DFT results

| Compound | Space group | Theory | Remark | Cu spin moment [μ_B] | measured |
|---|---|---|---|---|---|
| Dy-211 (BaDy$_{2}$CuO$_{5}$) | - | PBE+D3 | 4f moments left out | 0.54 | - |
| triclinic CuWO$_{4}$ | P-1 | optB86b-vdW | - | 0.55 | ordered moment 0.67 μB (for Cu) |
| perovskite KCuF3 | I4/mcm | GGA-PBE | - | 0.60 | ordered moment 0.54 μB (tetragonal D4h^18, for Cu, 4.2 K) |
| Ba2YCu3O7 | Pmmm | r2SCANh | - | 0.59 | - |